First-principles data

r²SCAN gives Y$_{2}$ZnAl$_{2}$ (Immm, no. 71) a CIELAB lightness L* of 77, a color coordinate a* of 3, a b* (CIELAB color) of 7 and a chroma in the CIE L*a*b* colour space of 8. r²SCAN gives LaRhAs2 (R-3m) a total solar absorptance of an opaque surface of 49 %, a fraction of daylight transmitted by a 10-nm-thick film of 26 %, a width of the hyperbolic frequency range of 0.00 eV and an average interband ε₂ between 800 and 2500 nm of 31. r²SCAN gives Pd$_{6}$Ag$_{2}$Sn (C2/m, no. 12) (remark: elastically unstable) a stiffness coefficient c$_{46}$ of 41.5 GPa. r²SCAN predicts that Co$_{2}$Ni$_{3}$ (C2/m, no. 12) has a ρλ product along the least favorable axis of 13.6 ×10⁻¹⁶ Ω m² and a spin polarisation of the current of 69 %. r²SCAN+rVV10 gives Y6SnAs2Se3 (C2/m) an interband ε$_{2}$ at 3 eV of 7.6 and an interband ε$_{2}$ at 5 eV of 7.6. r²SCAN predicts that ZrPdSn (F$\bar{4}$3m, no. 216) has a bandgap pressure coefficient α$_{P}$ of 5.9 meV/GPa, a computed dE_g/d ln V of -0.76 eV, a computed logarithmic volume derivative of the minimum direct bandgap of -0.32 eV and a B of 129 GPa. r²SCAN predicts that LiPtF$_{6}$ (R$\bar{3}$, no. 148) has a magnetisation μ$_{0M}$ of 0.12 T and a spin polarization ratio at the Fermi level of -100 %. r²SCAN predicts that La$_{2}$Ir$_{4}$SnSb$_{3}$ (P$\bar{4}$m2, no. 115) has a net magnetization of 0.0 μ_B/atom. r²SCAN+rVV10 gives Sr$_{2}$YS$_{3}$ (Fddd, no. 70) a distance between the nearest yttrium and sulfur atoms of 2.80 Å and a distance between the nearest strontium and sulfur atoms of 2.91 Å. r²SCAN+rVV10 predicts that La3ZrAs4 (Cmmm) has an absorption cross section per particle volume (C$_{abs}$/V) for a small sphere immersed in water, 400 to 700 nm of 12 μm²/μm³ and an absorption cross section per particle volume (C$_{abs}$/V) for a small sphere immersed in water, 700 to 1350 nm of 4.3 μm²/μm³. r²SCAN+U shifted to the HSE06 gap gives Mn2P3O10 (P21/m) a computed E$_{onset}$ − E$_{g}$ of 0.04 eV, a photon energy at which the direct absorption coefficient reaches 10 μm⁻¹ of 0.55 eV, a direct absorption coefficient at 589 nm of 5.1 per μm and a maximum theoretical PV efficiency for a 0.5-micrometer-thick absorber (direct absorption only) of 14.6 %. r²SCAN predicts that In$_{8}$Ga$_{3}$Sn$_{4}$ (P$\bar{4}$m2, no. 115) has an In 5s orbital occupancy per atom of 1.3, a band center ε_5s − E$_{F}$ of occupied In states of -4.45 eV, an In 5p orbital occupancy per atom of 1.6, a band center ε_5p − E$_{F}$ of occupied In states of -3.84 eV, a Ga 4s orbital occupancy per atom of 1.3 and a band center ε_4s − E$_{F}$ of occupied Ga states of -5.43 eV. r²SCAN predicts that Cu$_{2}$RhGa (P4/mmm, no. 123) has a computed electronic band gap of 0.0 eV. r²SCAN gives Ba$_{2}$Zn$_{4}$InGa$_{3}$ (P$\bar{4}$m2, no. 115) an interband ε$_{2}$ at 3 eV of 15 and an interband ε$_{2}$ at 5 eV of 4.9. r²SCAN predicts that Pt$_{2}$GaSi$_{2}$ (P6$_{3}$/mmc, no. 194) has a Re ε$_{r}$ at 633 nm wavelength of -1.9 and a dielectric loss factor ε″ at 633 nm wavelength of 9.4. r²SCAN predicts that VWRuPt (Pmmm) has a DOS(E$_{F}$) (with SOC) of 0.70 per eV per atom and a cohesive energy with SOC of 6.15 eV per atom. r²SCAN predicts that ScHf$_{4}$Rh$_{5}$ (P4/mmm, no. 123) has a density of states at the Fermi level of 0.83 per eV per atom. r²SCAN gives Sc$_{6}$PtAl$_{3}$ (P2$_{1}$/m, no. 11) a Fermi-level DOS projected onto Sc 3d orbitals (per eV per Sc atom) of 0.94, a Fermi-level DOS projected onto Pt 5d orbitals (per eV per Pt atom) of 0.40 and a Fermi-level DOS projected onto Al 3p orbitals (per eV per Al atom) of 0.28. r²SCAN+rVV10 predicts that TlAgCa$_{2}$Cl$_{6}$ (R3, no. 146) has a ΔE$_{hull}$ of 46 meV atom⁻¹, an atomisation energy per atom of 3.81 eV per atom, a theoretical density of 3.68 g/cm^3 and a DFT+SOC formation energy of -2.007 eV per atom. r²SCAN gives ErFe4Al9Si6 (P42/nmc) a volume of 14 Å3/atom. Experimentally, ErFe4Al9Si6 (P42/nmc) has a volume of 14.26 Å³/atom (298 K, diffraction). r²SCAN+rVV10 gives Tl3Br2Cl (Immm) a bromine electric field gradient (V$_{zz}$) of 0.46 ×10²¹ V/m², an asymmetry parameter η of the Br EFG tensor of 0.37, a magnitude of e²qQ/h at the Br site of 3.46 MHz, a highest pure quadrupole resonance frequency of bromine of 1.77 MHz, a chlorine electric field gradient (V$_{zz}$) of -0.43 ×10²¹ V/m² and an asymmetry parameter η of the Cl EFG tensor of 0.50. r²SCAN predicts that Y$_{12}$Fe$_{6}$Sb (Im$\bar{3}$, no. 204) has a DOS(E$_{F}$) (with SOC) of 0.90 per eV per atom. r²SCAN predicts that Nb3V3Pt2 (Pmm2) has a volume of 16 Å3/atom. r²SCAN predicts that Ag$_{2}$SbAsSe$_{4}$ (Imma, no. 74) has a Fermi-level DOS projected onto Ag 4d orbitals (per eV per Ag atom) of 0.023, a Fermi-level DOS projected onto Sb 5s orbitals (per eV per Sb atom) of 0.046, a Fermi-level DOS projected onto Sb 5p orbitals (per eV per Sb atom) of 0.020, a Fermi-level DOS projected onto As 4s orbitals (per eV per As atom) of 0.003, a Fermi-level DOS projected onto As 4p orbitals (per eV per As atom) of 0.16 and a Fermi-level DOS projected onto Se 4p orbitals (per eV per Se atom) of 0.068.